Computed values

We ran PET-OMat-S (machine-learned potential) on the (1 1 1) face of Cu2Ni in Fm-3m (6.3 Å thick film) and found that its surface energy is 1.0 J/m².
We ran PBE+D3 on CdSr2Ba3O6 in Pmmm (remark: doubtful) and found that its hole mass (harmonic mean over directions) is 0.876 m_e.
When the neutral As self-interstitial in Ga3In3PAs5 in P3m1 (36-atom cell, μi = μi(pure element)) is calculated with PET-OMat-S+D3(BJ) (machine-learned potential), the formation energy is 2.5 eV.
We ran GGA-PBE on the (1 0 0) face of ZnLiKS2 in I-4m2 (3.9 Å thick film) and found that its electron affinity is 2.2 eV.
We ran LDA on ordered Ta0.25Nb0.75N in Imm2 and found that its density of states within about 0.2 eV of the Fermi level is 0.105 states/eV per atom.
In experiments on PtS2 (P-3m1), the volume is 18.26 Å³/atom (diffraction). When PtS2 in P-3m1 is calculated with LDA, the volume is 17 Å³ per atom.
We ran MACE-MPA-0 (machine-learned potential) on a substitutional S impurity at the Te site (3-fold site) in SnGe2SeTe2 in P3m1 (1 out of 8) and found that its substitution energy is -0.2 eV.
When the (11-20) face of Cu3Mg in R-3m (4.1 Å thick film) is calculated with EAM (force field), the surface energy is 1.1 J/m².
We ran PBEsol+D3(BJ) on the (1 1 0) face of CdAg2Li in Fm-3m (6.9 Å thick film) and found that its work function is 4.0 eV.
We ran r2SCAN+rVV10 on W4Te3SSe4 in Pm and found that its hole mass (harmonic mean over directions) is 1.023 m_e and its energy of mixing from WSSe and WTeSe in the Pm structure is -2.212 meV/atom.
We ran GFN1-xTB (tight binding) on a sheet of WS2 (under -2% of biaxial strain in its plane) and found that its computed widest gap near the Fermi level is 2.369 eV and its computed gap between filled and empty levels is 2.369 eV.
As measured, CdS (P63mc) has an ionisation energy of 7.26 eV (photoemission). When the (11-20) face of wurtzite CdS in P63mc (8.4 Å thick film) is calculated with LDA, the ionization energy is 6.3 eV.
When the (0 0 1) face of Cu5Mn in P2/m (12.7 Å thick film) is calculated with LDA (VWN), the magnetic moment is 0.6 μB per atom.
When the (0 0 1) face of anhydrite II (CaSO4) (14.0 Å thick film) is calculated with HSE, the electron affinity is 1.1 eV.
We ran HSEsol on a sheet of CrNbSeS3 and found that its computed band gap is 0.0 eV.
Measurements on Li2H2SO5 (P21) find a volume of 10.33 Å³/atom (diffraction). We ran PBE+D3 on Li2H2SO5 in P21 and found that its volume is 10 Å³ per atom.
When ordered Cu2MnSi0.5Ge0.5S4 in Pm is calculated with rSCAN, the computed band gap is 0.9 eV.
When a neutral Si vacancy defect (4-fold site) in IrLaSi3 in I4mm (calculated in a cell of 25 atoms) is calculated with BLYP, the density of states within about 0.4 eV of the Fermi level is 0.368 states/eV per atom.
Measurements on HfSiO4 (phase not stated) find an electronic permittivity of 3.8. When HfSiO4 in Cmmm is calculated with GGA-PBE, the mean electronic relative permittivity is 4.292 and the long-wavelength refractive index (mean over directions) is 2.072.
We ran PET-OMat-S (machine-learned potential) on ZrTi2NbB8 in Cmmm and found that its shear modulus (Hill average) is 227.2 GPa, its Young's modulus (Hill average) is 521.0 GPa, its highest zone-centre vibration of the computed cell is 881.3 cm⁻¹, its energy of mixing from ZrNb3B8 and ZrTi3B8 in the P6/mmm structure is -12.07 meV/atom, its Poisson's ratio (Hill average) is 0.147 and its longitudinal speed of sound in a polycrystal is 9.984 km/s.
We ran r2SCAN+rVV10 on ordered Sn0.25Ge0.75S0.5Se0.5 in Pm and found that its computed widest gap near the Fermi level is 1.198 eV and its computed gap between filled and empty levels is 1.198 eV.
We ran GGA-PBE on neutral F in an interstitial position in ordered Hf0.5Ti0.5O2 in P-421m (calculated in a cell of 24 atoms) and found that its net spin moment of the cell is 1 μB and its largest spin moment on one atom is 0.387 μB.
We ran GGA-PBE on γ-Ge3N4 in Fd-3m and found that its electron effective mass is 0.18 electron masses.
When a sheet of TaSnS4 in P2/m (2 layers) is calculated with r2SCAN+D3(BJ), the work function is 5.5 eV.
We ran HSE06@PBE on a 2D sheet of BiSbTe3 in P2/m (2-layer-thick film) and found that its computed band gap is 0.7 eV.
We ran AM05 on ordered Ta0.5Nb0.5PO5 in P4mm (remark: doubtful: it includes the strain energy of another functional's geometry) and found that its formation energy is -2.5 eV per atom.
We ran r2SCAN+rVV10 on the (1 0 0) face of ordered Mg0.2Zn0.8S in I-4 (8.6 Å thick film) and found that its computed band gap is 2.1 eV.
We ran GGA-PBE on ordered BaHf0.5Zr0.5O3 in Fm-3m and found that its lattice constant a is 8.421 Å.
When PtPdSi2 in P21/m is calculated with MACE-MPA-0 (machine-learned potential), the lowest optical phonon at the zone centre (negative if imaginary) is 50.43 cm⁻¹.
We ran r2SCAN+rVV10 on a substitutional I impurity at the Te site in a sheet of HfSiTe (in-plane biaxial strain ε = +0.5%, substitution fraction 1/8) (remark: doubtful) and found that its work function is 4.7 eV.
When a neutral Zr-on-Hf antisite (site 2 of 2) in Hf3ZrO8 in Amm2 (24-atom cell, from the pure elements) is calculated with PW91 (remark: doubtful: it includes the strain energy of another functional's geometry), the formation energy is 0.0 eV.
When Sn4Pt (Ccce) is measured, the volume is 23.39 Å³/atom (diffraction). When Sn4Pt in Ccce is calculated with SevenNet-l3i5 (machine-learned potential), the volume is 25 Å³ per atom.